Within r²SCAN+rVV10, PbSnS₂ (space group #31) is found to have a mean atomic volume of 25.4 Å³ per atom.

Cs₂In₂O₃ (space group #14) was studied in r2SCAN, where its mean atomic volume equals 22.1 Å³ per atom.

rhombohedral perovskite barium cerate was studied in r²SCANh, where its mean atomic volume equals 17.0 Å³ per atom. Experimentally, it has a volume of 17.32 Å³/atom (diffraction).

Within PBEsol, Sc₄MgHfOs₄ (space group #83) is found to have a mean atomic volume of 17.1 Å³ per atom.

Within HSE06+D3, YBO₃ (yttrium borate) (space group #19) is found to have a mean atomic volume of 11.5 Å³ per atom. When YBO3 (Cmcm) is measured, the volume is 10.89 Å³/atom (diffraction).

Within r2SCAN, Be₁₆BC₇ (space group #123) is found to have a mean atomic volume of 6.9 Å³ per atom.

Within HSE06, Na2NiC6 (space group P4/mmm) is found to have a mean atomic volume of 14.3 Å³ per atom.

Y₃Zn₂Al₂Si₄P (space group #160) was studied in r2SCAN, where its mean atomic volume equals 20.3 Å³ per atom.

SrCaYInTe₄ (space group #10) was studied in r2SCAN, where its mean atomic volume equals 34.7 Å³ per atom.

Within r²SCAN+D4, HgSe (mercury selenide) (space group #164) is found to have a mean atomic volume of 28.9 Å³ per atom. Experimentally, HgSe (F-43m) has a volume of 27.98 Å³/atom (diffraction).

ZnBe₂Te₃ (space group #186) was studied in r2SCAN, where its mean atomic volume equals 24.6 Å³ per atom.

Mo₅Ru (space group #164) was studied in r²SCAN+rVV10, where its mean atomic volume equals 15.2 Å³ per atom.